Computed values

Calculations on Ne [Im-3m] (at 2 GPa) with PET-OMat-S+D3(BJ) (machine-learned potential) yield a cell volume per atom of 15.1 Å³/atom.
Calculations on gamma-Si3N4 (+1.6% uniaxial strain along [110]) with GFN1-xTB (tight binding) yield a cell volume per atom of 9.1 Å³/atom. Experiment gives unstrained Si3N4 (P63/m) a volume of 10.40 Å³/atom (295 K, diffraction).
With rev-vdW-DF2, we obtain for AsSe2 [No. 12] (at 4 GPa) a cell volume per atom of 22.5 Å³/atom.
With PBEsol, we obtain for HfZnMn [No. 107] a cell volume per atom of 15.4 Å³/atom.
With MACE-MPA-0 (machine-learned potential), we obtain for Rb2CoF6 [No. 225] (-3.6% uniaxial strain along [001]) a cell volume per atom of 18.0 Å³/atom. Measurements on unstrained Rb2CoF6 (Fm-3m) find a volume of 16.82 Å³/atom (diffraction).
Calculations on K2NaP [P63/mmc] with PBEsol yield a cell volume per atom of 29.6 Å³/atom.
With HSE06+D3(BJ), we obtain for TaF3Br [No. 12] a cell volume per atom of 19.2 Å³/atom.
Calculations on MgCd2SSe2 [No. 156] with r2SCAN0 yield a cell volume per atom of 21.0 Å³/atom.
Calculations on LaVNO [P4/mmm] with PBEsol yield a cell volume per atom of 14.2 Å³/atom.
With mBEEF, we obtain for ordered In0.4Ga0.2Al0.4Sb [No. 119] a cell volume per atom of 31.5 Å³/atom.
With HSE06, we obtain for Cu2HgSiS2TeSe [No. 1] (-3% biaxial strain in the (001) plane) a cell volume per atom of 21.8 Å³/atom.
With rVV10, we obtain for TaMnCu6 [P4/mmm] a cell volume per atom of 13.4 Å³/atom.
Calculations on HfSi3C4 [No. 38] (Amm2 order) with PBEsol yield a cell volume per atom of 11.7 Å³/atom.
With GFN1-xTB (tight binding), we obtain for Bi3Se4 [No. 166] (-3% biaxial strain in the (0001) plane) (remark: doubtful: it relaxed to a cell whose proportions differ from the given one's by over 8%) a cell volume per atom of 25.5 Å³/atom. In the lab, unstrained Bi3Se4 (R-3m) shows a volume of 29.67 Å³/atom (diffraction).
Calculations on scheelite-type LaAsO4 with PBEsol yield a cell volume per atom of 13.3 Å³/atom.
With PBEsol, we obtain for CuZnHgBSe4 [I-4] a cell volume per atom of 20.5 Å³/atom.
Calculations on Sc3AlN4 [C2/m] with PBEsol yield a cell volume per atom of 10.5 Å³/atom.
With PET-OMat-S (machine-learned potential), we obtain for FeCo2Pt4Ni [No. 10] a cell volume per atom of 13.3 Å³/atom.
With PBEsol, we obtain for ordered Mg0.5Cd0.5Se0.75Te0.25 [No. 5] a cell volume per atom of 28.7 Å³/atom.
With GAM, we obtain for LiNbRuGe [No. 216] a cell volume per atom of 14.1 Å³/atom.
Calculations on ordered Hg0.5Zn0.5S0.5Se0.5 [No. 160] (+3% biaxial strain in the (0001) plane) with PET-MAD-S 1.6+D3(BJ) (machine-learned potential) yield a cell volume per atom of 24.7 Å³/atom.
Calculations on ScP [No. 187] (+1.5% uniaxial strain along [11-20]) with r2SCAN yield a cell volume per atom of 19.8 Å³/atom. When unstrained ScP (Fm-3m) is measured, the volume is 18.74 Å³/atom (diffraction).
Calculations on KLaSn2O6 [No. 121] with MACE-MPA-0 (machine-learned potential) yield a cell volume per atom of 13.6 Å³/atom.
With PBEsol, we obtain for Zr5Ru4Co [No. 123] a cell volume per atom of 16.6 Å³/atom.